Task: estimate the DFT (LDA) result for a cubic potassium hexafluorosilicate(110) slab (space group Fm-3m) (t_film = 11.4 Å) (remark: doubtful: it includes the strain energy of another functional's geometry).
Answer: surface energy per unit area 0.44 J m-2

Task: estimate the DFT-PBE result for a neutral vacant N site (site 3 of 4) in Ge2SiN4 (space group P21/m) (28 atoms per supercell, pure elements as reference).
Answer: defect formation enthalpy ΔHf 2.39 eV

Q: What does DFT-PBE give for the (11-20) surface of GaAlN2 (space group P3m1) (6.3 Å film)?
A: The ionisation energy is 5.83 eV.

Q: What does PET-OMat-S (machine-learned potential) give for substitutional Sc on the Ti site (14-fold site) in NbTi5 (space group P6/mmm) (1-in-30 replacement)?
A: The substitution energy E_sub is 0.29 eV.

Task: estimate the MACE-MPA-0 (machine-learned potential) result for CuMgO2 (space group Amm2).
Answer: highest Gamma-point phonon wavenumber of the calculated cell 495.9 cm⁻¹

Task: estimate the DFT-PBE result for a neutral vacant Se site (next to 3 V) in NbVSe4 (space group P-6m2) (24 atoms per supercell, pure elements as reference) (remark: doubtful: it includes the strain energy of another functional's geometry).
Answer: defect formation enthalpy ΔHf 1.57 eV

In experiments on the (110) surface of GaSb (F-43m), the electron affinity is 4.06 eV (single crystal, (110) face, photoelectric threshold minus gap).
Task: estimate the PBE+D3(BJ) result for a zinc-blende gallium antimonide(110) slab (space group F-43m) (t_film = 8.6 Å).
Answer: conduction band minimum below the vacuum level 3.97 eV

When MgSeO4 (phase not stated) is measured, the formation enthalpy is -968.51 kJ/mol (298 K).
Task: estimate the DFT-PBE result for magnesium selenate (space group Cmcm).
Answer: E_f -1.39 eV/atom

Task: estimate the PET-MAD-S 1.6 (machine-learned potential) result for ordered Nb0.5Ta0.5Si (space group Amm2) (remark: doubtful: it relaxed to a cell whose proportions differ from the given one's by over 8%).
Answer: volume per atom 16.0 Å^3/atom

In experiments on Bi2Te3 (R-3m), the electron affinity is 5.2 eV.
Q: What does HSE06@PBE give for an ultrathin sheet of bismuth telluride (space group R-3m) (3 ML)?
A: The conduction band minimum below the vacuum level is 4.31 eV.

Task: estimate the DFT-r2SCAN result for Cu8Ag4Ni3Co (space group P3m1).
Answer: net magnetic moment μ 0.22 μ_B/atom

Q: What does HSEsol give for a Sn2W(0001) slab (space group P6222) (t_film = 12.5 Å)?
A: The computed band-gap energy is 0.00 eV.

Q: What does DFT-PBEsol give for the (100) surface of BaCu2S2 (space group I4/mmm) (5.8 Å film)?
A: The average nearest-neighbor distance is 2.416 Å, the film thickness measured between the outermost atomic centers is 4.301 Å and the shortest nearest-neighbor distance is 2.215 Å.

Q: What does PET-OMat-S (machine-learned potential) give for substitutional Ga on the Ge site in MoGeSi (space group I4mm) (1-in-9 replacement)?
A: The substitution energy E_sub is -0.08 eV.

Task: estimate the DFT-r2SCAN result for ordered GaSb0.75P0.25 (space group P-43m) (remark: doubtful: it includes the strain energy of another functional's geometry).
Answer: energy of mixing ΔE_mix (reference states: GaP and GaSb, both in space group F-43m) 53.85 meV atom⁻¹

Task: estimate the DFT-PBEsol result for Sc2LaS3 (space group Immm).
Answer: DOS near EF (about ±0.4 eV) 0.551 states/eV per atom, ħω_p (directional average) 5.403 eV, orientation-averaged ρλ product 11.01 10⁻¹⁶ Ω m² and energy of mixing ΔE_mix (reference states: LaS and ScS, both in space group Fm-3m) 80.64 meV atom⁻¹

Q: What does DFT-r2SCAN give for substitutional Y on the Hf site (site 1 of 2) in ordered Hf0.75Zr0.25O2 (space group Amm2) (1-in-6 replacement)?
A: The computed largest energy gap near the Fermi level is 3.882 eV and the computed energy gap between occupied and unoccupied states is 0.550 eV.

Q: What does DFT (LDA) give for a Sn2MgO3(010) slab (space group P21/m) (t_film = 8.0 Å)?
A: The conduction band minimum below the vacuum level is 3.54 eV.

Q: What does DFT (LDA) give for a neutral Ge-on-Si antisite in Sn2SiGe3 (space group P3m1) (24-atom cell, from the pure elements)?
A: The defect formation enthalpy ΔHf is -0.15 eV.

Q: What does rev-vdW-DF2 give for the (0001) surface of D019 WIr3 (space group P63/mmc) (8.8 Å film)?
A: The vacuum work function is 5.64 eV.

Q: What does PET-MAD-S 1.6 (machine-learned potential) give for a TiTa2C3(10-10) slab (space group P-3m1) (t_film = 10.8 Å)?
A: The surface energy per unit area is 4.05 J m-2.

Task: estimate the r2SCAN+D3(BJ) result for ordered W0.5Mo0.5S1.75Se0.25 (space group P3m1).
Answer: unit-cell edge length a 3.185 Å and c lattice constant 24.89 Å

Task: estimate the DFT-PBEsol result for a thortveitite-type zinc pyrovanadate(110) slab (t_film = 10.1 Å).
Answer: surface energy per unit area 0.44 J m-2

Experiment gives SnSe (orthorhombic (GeS-type, Pnma)) an electron affinity of 4.03 eV ((100) face, photoemission plus optical absorption).
Task: estimate the rev-vdW-DF2 result for a sheet of α-SnSe (space group Pnma) (1 layer).
Answer: conduction band minimum below the vacuum level 3.56 eV